At the hybrid DFT (HSE06) level, Cs3Mo2N5 (I41, #80) shows a calculated E_g (direct) of 2.51 eV.
According to hybrid DFT (HSE06), K10H(CH3)(CN2)4 (P-1, #2) has a calculated E_g (direct) of 4.71 eV.
According to hybrid DFT (HSE06), barium bismuth titanate (P1, #1) has a calculated E_g (direct) of 3.97 eV. Experimentally, BaBi4Ti4O15 (orthorhombic Aurivillius, Cmc21) has an optical gap of 3.2 eV (direct, UV-vis absorption).
At the DFT (r2SCAN) level, GeO2 (Pm) shows a calculated E_g (direct) of 2.06 eV. Measurements on GeO2 (rutile, P42/mnm) find a band gap of 4.6 eV (single crystal, spectroscopic ellipsometry).
According to r2SCAN+U+rVV10, Ca5Ni2O9 (P321) has a calculated E_g (direct) of 1.78 eV.
According to HSE06+D3, InNHF (Pca21, #29) has a calculated E_g (direct) of 2.28 eV and a ρ_calc of 5.56 g/cm3.
At the hybrid DFT (HSE06) level, Mg2ZrO4 (C2/m, #12) shows a calculated E_g (direct) of 5.57 eV and a calculated E_g (with SOC) of 5.57 eV.
According to hybrid DFT (HSE06), rhombohedral perovskite lanthanum aluminium oxide has a calculated E_g (direct) of 5.36 eV. Experimentally, it has a band gap of 5.6 eV (single crystal, optical measurement).
At the hybrid DFT (HSE06) level, Ca2PaN3 (C2/c) shows a calculated E_g (direct) of 3.02 eV and a calculated E_g (with SOC) of 2.66 eV.
According to r2SCAN+rVV10, OsSbS (P21/c, #14) has a calculated E_g (direct) of 1.47 eV. When it is measured, the band gap is 1.2 eV (thermal gap, from data above 700 K, resistivity vs temperature).
At the hybrid DFT (HSE06) level, Cs2BaSiO4 (P21/c) shows a calculated E_g (direct) of 5.10 eV.
At the r2SCAN+D4 level, GaAl2Se3 (P63/mcm, #193) shows a calculated E_g (direct) of 1.81 eV.
At the HSE06+D3 level, Cu2InAlTe4 (I-42m) shows a calculated E_g (direct) of 1.34 eV, a calculated E_g (with SOC) of 1.10 eV, a ρ_calc of 5.87 g/cm3 and an energy relative to the most stable decomposition products of 3 meV per atom.
At the DFT (r2SCAN) level, Cd7(BO3)4 (P21/c, #14) shows a calculated E_g (direct) of 1.90 eV.
At the hybrid DFT (HSE06) level, Ti8Nb3SbO26 (P1) shows a calculated E_g (direct) of 3.68 eV.
According to hybrid DFT (HSE06), CaPbMgTeO6 (P21) has a calculated E_g (direct) of 4.73 eV.
According to r2SCANh, chalcopyrite In0.5Ga0.5As has a calculated E_g (direct) of 0.94 eV, a ρ_calc of 5.50 g/cm3 and an energy relative to the most stable decomposition products of 10 meV per atom. When In0.5Ga0.5As (alloy, F-43m) is measured, the band gap is 0.81 eV.
At the hybrid DFT (HSE06) level, LiNb7O12 (P21/c, #14) shows a calculated E_g (direct) of 0.71 eV.
At the HSEsol level, BiMgZnVO6 (Ama2) shows a calculated E_g (direct) of 4.53 eV, a ρ_calc of 5.71 g/cm3 and an energy relative to the most stable decomposition products of 27 meV per atom.
At the hybrid DFT (HSE06) level, Cu2CdSiSe2S2 (Pmn21, #31) shows a calculated E_g (direct) of 1.88 eV and a calculated E_g (with SOC) of 1.86 eV.
At the hybrid DFT (HSE06) level, zinc germanium diphosphide (P-42c, #112) shows a calculated E_g (direct) of 1.32 eV and a calculated E_g (with SOC) of 0.95 eV. Measurements on ZnGeP2 (chalcopyrite, I-42d) find a band gap of 2.2 eV (298 K). Measurements on ZnGeP2 (phase not stated) find a smallest direct gap of 2.46 eV (120 K, thermoreflectance).
According to hybrid DFT (HSE06), W2Te2SeS (P21/c) has a calculated E_g (direct) of 1.44 eV and a calculated E_g (with SOC) of 1.14 eV.
According to HSE06+D3, ordered Sb2Se0.75S2.25 (P-1, #2) has a calculated E_g (direct) of 1.63 eV, a calculated E_g (with SOC) of 1.53 eV, a ρ_calc of 5.28 g/cm3 and an energy relative to the most stable decomposition products of 3 meV per atom.
At the hybrid DFT (HSE06) level, TlErTe2 (R-3m, #166) (remark: 4f levels left out) shows a calculated E_g (direct) of 2.01 eV and a calculated E_g (with SOC) of 0.83 eV.
At the hybrid DFT (HSE06) level, ThSiS4 (I41/amd, #141) shows a calculated E_g (direct) of 2.74 eV and a calculated E_g (with SOC) of 2.59 eV.
At the r2SCANh level, GeTa2O6 (P1, #1) shows a calculated E_g (direct) of 3.56 eV, a ρ_calc of 6.93 g/cm3 and an energy relative to the most stable decomposition products of 121 meV per atom.
According to hybrid DFT (HSE06), zinc-blende copper monoiodide has a calculated E_g (direct) of 2.67 eV. Experimentally, CuI (F-43m) has a band gap of 2.9 eV (298 K, direct).
According to hybrid DFT (HSE06), Lu3NbO7 (C2221) has a calculated E_g (direct) of 4.47 eV. In the lab, Lu3NbO7 (alloy, Fm-3m) shows a band gap of 3.8 eV (absorption edge in optical transmission).
According to hybrid DFT (HSE06), Ag3BiS3 (R3c, #161) has a calculated E_g (direct) of 2.42 eV, a calculated E_g (with SOC) of 1.55 eV, a ρ_calc of 6.30 g/cm3 and an energy relative to the most stable decomposition products of 12 meV per atom.
According to hybrid DFT (HSE06), Ba3ZnO4 (Cmm2, #35) has a calculated E_g (direct) of 2.40 eV.
At the DFT (LDA) level, hexagonal InGaO3 (P63/mmc) shows a calculated E_g (direct) of 2.01 eV and a calculated E_g (with SOC) of 1.73 eV. Experiment gives InGaO3 (β-Ga2O3 type, C2/m) a band gap of 3.3 eV (approximate).
At the hybrid DFT (HSE06) level, HgCd3Te4 (I-42m) shows a calculated E_g (direct) of 1.15 eV and a calculated E_g (with SOC) of 0.85 eV. Measurements on Cd0.75Hg0.25Te (alloy, F-43m) find an optical gap of 1.15 eV (film, electrodeposited as x = 0.72, annealed at 300 C with Hg loss, optical absorption).